half-Heusler GdPdBi | optB88-vdW | isotropic modulus of rigidity 34.2 GPa | E (polycrystalline average) 89.5 GPa | effective isotropic Poisson ratio 0.307 | single-crystal elastic constant C11 123 GPa | single-crystal elastic constant C12 54.5 GPa | single-crystal elastic constant C13 54.5 GPa [measured: Young's modulus = 102 GPa (half-Heusler, polycrystal, PEM)]
Cs2AgBiCl6 double perovskite (Fm-3m) | r2SCAN | calculated bandgap energy 2.18 eV [measured: band gap = 2.77 eV (elpasolite (double perovskite), powder, indirect)]
hexagonal PbFe12O19 (P63/mmc) | r2SCAN+D4 | V/N 10.7 Å3/atom [measured: volume = 10.44 Å³/atom (diffraction)]
γ-CsPbI3 | r2SCAN0 | V/N 48.4 Å3/atom [measured: volume = 44.39 Å³/atom (293 K, diffraction)]